DFT results

Nb4W2CoCu in R-3m
functional: HISS
magnetic moment: 0.18 μB/atom

Sn3MgS4 in Pm-3m
functional: PET-OMat-S (machine-learned potential)
remark: without LO-TO splitting
highest zone-center phonon: 135 cm-1

InB3NP3 in Pm
functional: optB88-vdW
calculated band gap: 0.00 eV

BaLi2O2 in I41/amd
functional: WC
calculated smallest direct gap: 2.645 eV

Pd3Sn in Fm-3m
functional: SevenNet-l3i5 (machine-learned potential)
volume: 16.6 Å³/atom
experiment: Pd3Sn (Pm-3m): volume 15.71 Å³/atom (diffraction)

C6H2F2N2O in P212121
functional: HSE06+D3(BJ)
remark: doubtful
hole mass (harmonic mean over directions): 6.803 m_e

RbLaS2 in R-3m
functional: r2SCAN
elastic constant C13: 23.31 GPa
elastic constant C33: 61.28 GPa
elastic constant C44: 22.16 GPa
Poisson's ratio (Hill average): 0.256
longitudinal speed of sound in a polycrystal: 4.293 km/s
transverse speed of sound in a polycrystal: 2.458 km/s

In4Cd3 in R-3m, 4.5 GPa
functional: PET-OMAD-S (machine-learned potential)
volume: 22.2 Å³/atom

Cu7Tl in Fm-3m
functional: r2SCAN
volume: 13.0 Å³/atom

C7H5Br2NO2 in P-1, [010] axis strained uniaxially by +2%
functional: HSE06+D3(BJ)
remark: doubtful
electron effective mass: 5.60 m_e

CoCuAl2 in I4/mmm, [110] axis strained uniaxially by -1%
functional: r2SCAN
volume: 12.0 Å³/atom

CaCdGe2As4 in P1
functional: PBEsol
volume: 24.3 Å³/atom